{"compound": "ZrMoSi", "space_group": "I4/mmm", "method": "HSE06", "remark": "doubtful: it includes the strain energy of another functional's geometry", "formation energy [eV/atom]": -0.7}
{"compound": "Y3PtZn2", "space_group": "P-3m1", "method": "TASK", "density of states within about 0.2 eV of the Fermi level [states/eV per atom]": 0.483}
{"compound": "ordered Cd0.5Hg0.5Se", "space_group": "P4/mmm", "system": "in the CdHgS2 lattice", "method": "HSE03", "computed band gap [eV]": 0.0}
{"compound": "CsGaCl3", "space_group": "Fm-3m", "method": "PBEsol", "hole mass (harmonic mean over directions) [m_e]": 0.645, "shear modulus (Hill average) [GPa]": 12.93, "Young's modulus (Hill average) [GPa]": 33.18, "energy relative to the Pm-3m structure [meV/atom]": -33.34, "Poisson's ratio (Hill average)": 0.283}
{"compound": "Sn4GeTe5", "space_group": "I4", "system": "+2% biaxial strain in the (001) plane", "method": "r²SCAN", "lattice constant a [Å]": 10.16, "lattice constant c [Å]": 6.374, "density [g/cm³]": 5.984, "mean distance to the nearest neighbour [Å]": 2.954, "shortest distance from Te to its first shell of neighbours [Å]": 2.758, "longest distance from Te to its first shell of neighbours [Å]": 3.616}
{"compound": "W2Mo2Se3Te5", "space_group": "Cm", "system": "at 8 GPa", "method": "r2SCAN+rVV10", "longest distance from Mo to its first shell of neighbours [Å]": 2.689, "change in volume [%]": -11.79}
{"compound": "rhombohedral Ba2BiTaO6", "system": "-1.6% [11-20] uniaxial strain", "method": "HSE06@PBE", "remark": "doubtful: the cells may differ in a second way, such as a distortion that only some of them made, so their differences needn't come from the stated change", "computed smallest direct gap [eV]": 3.606, "lab value": "Ba2BiTaO6 (R-3): band gap 3.2 eV (film, 40 nm, optical absorption)"}
{"compound": "MoAgCl6", "space_group": "R-3", "method": "PBEsol", "bulk modulus [GPa]": 24}
{"compound": "NaFeF3", "space_group": "Cmcm", "system": "+1% [010] uniaxial strain", "method": "SevenNet-0 (machine-learned potential)", "remark": "doubtful: it relaxed to a cell whose proportions differ from the given one's by over 8%", "energy relative to the unstrained cell [meV/atom]": 0.207, "uniaxial stress, positive in tension [GPa]": 0.535}
{"compound": "CsCdCl2Br", "space_group": "P4/mmm", "method": "PET-OMAD-S+D3(BJ) (machine-learned potential)", "elastic constant C44 [GPa]": 11.20, "Poisson's ratio (Hill average)": 0.301, "longitudinal speed of sound in a polycrystal [km/s]": 3.556, "transverse speed of sound in a polycrystal [km/s]": 1.897, "elastic Debye temperature [K]": 206.0}
{"compound": "Rb3SbO4", "space_group": "Imm2", "method": "r²SCAN", "hole mass (harmonic mean over directions) [m_e]": 3.501}
{"compound": "Hf4CuAg3Ge8", "space_group": "I-42m", "method": "r²SCAN", "formation energy [eV/atom]": -0.3}
{"compound": "Y3GaO6", "space_group": "R3", "method": "CHGNet 0.3.0 (machine-learned potential)", "lowest optical phonon at the zone centre (negative if imaginary) [cm⁻¹]": 121.1}
{"compound": "RbKOsO2F4", "space_group": "Cm", "system": "at 8 GPa", "method": "HSE06", "lattice constant a [Å]": 9.502, "lattice constant b [Å]": 5.823, "lattice constant c [Å]": 4.450, "density [g/cm³]": 5.704, "mean distance to the nearest neighbour [Å]": 2.050, "shortest distance from K to its first shell of neighbours [Å]": 2.686}
{"compound": "NOClF4", "space_group": "I4cm", "method": "rev-vdW-DF2", "volume [Å³/atom]": 14}
{"compound": "Ba2CdS3", "space_group": "P-3m1", "method": "PBEsol", "volume [Å³/atom]": 27, "lab value": "Ba2CdS3 (Pnma): volume 27.77 Å³/atom (diffraction)"}
{"compound": "FePd3Ni4", "space_group": "I4/mmm", "method": "PBEsol", "density of states within about 0.2 eV of the Fermi level [states/eV per atom]": 0.994, "spin polarisation near the Fermi level [%]": -61.35, "largest spin moment on one atom [μB]": 2.968, "magnetocrystalline anisotropy (positive for an easy axis) [meV/atom]": -0.031, "magnetocrystalline anisotropy per volume (positive for an easy axis) [MJ/m³]": -0.406, "orbital moment of the most magnetic element [μB]": 0.053}
{"compound": "NiMo7", "space_group": "P4/mmm", "method": "EAM (force field)", "bulk modulus [GPa]": 227}
{"compound": "NbMoS4", "system": "atomically thin sheet, in-plane strain: +1%, biaxial", "method": "r²SCAN", "work function [eV]": 6.2}
{"compound": "CdIn4P4S", "space_group": "R3m", "system": "+2% biaxial strain parallel to (0001), zero out-of-plane strain", "method": "HSE06", "computed band gap [eV]": 1.2}
{"compound": "MoCu3S4", "space_group": "P-42m", "method": "r²SCAN", "volume [Å³/atom]": 19}
{"compound": "BaGa2B2O7", "space_group": "Cmcm", "method": "HSEsol", "computed band gap [eV]": 5.9}
{"compound": "CaSc2O4", "space_group": "Pnma", "method": "r²SCAN", "mean electron effective mass [m_e]": 1.00}
{"compound": "KVCl6", "space_group": "F-43m", "method": "mTASK", "remark": "doubtful: the differences between the cells may be largely numerical noise or rounding", "computed smallest direct gap [eV]": 1.621}
{"compound": "Ge4Si7C", "space_group": "P3m1", "system": "(0001) plane strained biaxially by +0.75%", "method": "LDA", "volume [Å³/atom]": 19}
{"compound": "V2Cr3Ru", "space_group": "R-3m", "method": "MACE-MPA-0 (machine-learned potential)", "shear modulus (Hill average) [GPa]": 70.13, "Young's modulus (Hill average) [GPa]": 187.3, "elastic constant C11 [GPa]": 279.0, "elastic constant C12 [GPa]": 150.5, "elastic constant C13 [GPa]": 141.2, "elastic constant C33 [GPa]": 281.4}
{"compound": "Y2CoIn8", "space_group": "P4/mmm", "method": "rVV10", "remark": "doubtful: it includes the strain energy of another functional's geometry", "formation energy [eV/atom]": -0.3}
{"compound": "Pb2ZrO4", "space_group": "I4/mmm", "method": "LAK", "volume [Å³/atom]": 16}
{"compound": "CuSbTe3", "space_group": "Cmc21", "method": "MACE-MPA-0 (machine-learned potential)", "lowest optical phonon at the zone centre (negative if imaginary) [cm⁻¹]": 13.27}
{"compound": "HfTiZn4Al6", "space_group": "I-42m", "method": "HSE06", "formation energy [eV/atom]": -0.1}
{"compound": "Li2MgSnTe4", "space_group": "I-4", "method": "PBEsol", "computed band gap [eV]": 1.2}
{"compound": "CdZnSnO4", "space_group": "P2/m", "method": "MACE-MPA-0 (machine-learned potential)", "formation energy [eV/atom]": -1.5}